DFT results

- Ti2Th2La3N8 (I4/mmm): r²SCAN K0 156 GPa
- Cd3C2O6 (R-3c): r²SCAN computed band gap 3.33 eV
- SnBe3Ca2As4 (R-3m): r2SCAN+rVV10 E_form -0.71 eV/atom
- Bi4Al2AgZr8N4 (Pm): r²SCAN calculated density 8.00 g cm⁻³, energy above the convex hull of competing phases 147 meV per atom, cohesion energy 5.34 eV/atom, density of states at the Fermi energy 0.42 per eV per atom
- Al5Ge (Cmmm), (101) face: r²SCAN work function Φ 4.18 eV
- Zn2NH2F3 (P222_1): HSEsol computed band gap 5.22 eV
- Li8Ti16B40H2Cl (R-3m): r²SCAN modulus of rigidity 112 GPa, tensile modulus 271 GPa
- GaPt3Si5 (P-1): r²SCAN E_form -0.51 eV/atom
- In15Au17Th16 (I-43m): r²SCAN K0 97 GPa
- Cd3Y4F18 (I-43m): GGA-PBEsol E_form -3.38 eV/atom
- AlNd4LiO8 (Cmmm): G₀W₀@r2SCAN (remark: 4f levels left out) lowest direct r2SCAN+G0W0 bandgap 4.49 eV, energy difference between the lowest direct and fundamental quasiparticle gaps (G₀W₀, r²SCAN starting point) 0.00 eV
- tau-Ni21Ta2B6: r²SCAN modulus of rigidity 101 GPa, tensile modulus 267 GPa
- Ga4Ni8Fe2TiGe (P4/mmm): r²SCAN magnetic moment 0.00 μB/atom
- AlGaRh (F-43m): r²SCAN calculated density 6.69 g cm⁻³, cohesion energy 4.56 eV/atom, density of states at the Fermi energy 0.465 per eV per atom
- Zr2FeCo5B2 (P4/mbm): r²SCAN K0 207 GPa
- MgO: r2SCAN+rVV10 V/N 9.2 Å³/atom; vs lab value: volume 9.35 Å³/atom (300 K, diffraction)
- W2KO4F5 (I-42m): HSE06+D3 V/N 15.2 Å³/atom
- TaCu16Y7O32 (C2): r2SCANh E_form -1.91 eV/atom
- Sc2NSe (R-3m), (10-14) face: r²SCAN adsorption energy of intact NH3 (r²SCAN) -0.95 eV
- Cs2CoAl4Si2 (I4/mmm): r2SCAN+rVV10 magnetic moment 0.00 μB/atom
- Sr2PbO4-type SnCd2O4: r²SCAN E_form -1.55 eV/atom
- AgAl2F7 (P-1): r²SCAN V/N 12.5 Å³/atom
- Hf3Zn8Mg24Li4O40 (P1): r²SCAN modulus of rigidity 96 GPa, tensile modulus 240 GPa
- AlGaS3 (Cmc2_1): r2SCAN+rVV10 K0 46 GPa
- Tl2Zr3B4 (P-6m2): r²SCAN calculated density 8.96 g cm⁻³, cohesion energy 5.81 eV/atom, density of states at the Fermi energy 0.37 per eV per atom
- Cu2Ge3O8 (C2/m), (100) face: r2SCAN+U+rVV10 valence band maximum below the vacuum level 6.89 eV
- BiRbSe2 (R-3m): HSE computed band gap 1.71 eV
- Zn3WO6 (I-42m), (104) surface: HSE06, as a correction to r2SCAN+rVV10 IP (HSE06) 8.23 eV, electron affinity χ calculated with HSE06 4.66 eV
- W7CeCa23PoO48 (P-1): r²SCAN K0 129 GPa
- Cr4MoC4N (P321): r²SCAN E_form -0.07 eV/atom
- Li2FeO3 (C2/m): r2SCAN+U V/N 8.6 Å³/atom
- PtMgTe (F-43m): r²SCAN calculated density 8.98 g cm⁻³, cohesion energy 3.95 eV/atom, density of states at the Fermi energy 0.135 per eV per atom